First-principles data

Cu2ZnGeS2Se2 [Pmn21] by WC (remark: doubtful) => calculated widest gap in the density of states around E_F 0.589 eV [lab value: Cu2ZnGeS2Se2 (alloy, I-4): band gap 1.69 eV (film, external quantum efficiency edge)]
Mn6B2Si [No. 71], Ni_Mn defect (3-fold site), on 1 of 24 sublattice sites by HSE => DOS near E_F (about ±0.4 eV) 0.295 states/eV per atom, spin polarization around the Fermi energy -11.34 %, largest atomic spin magnetic moment 2.993 Bohr magnetons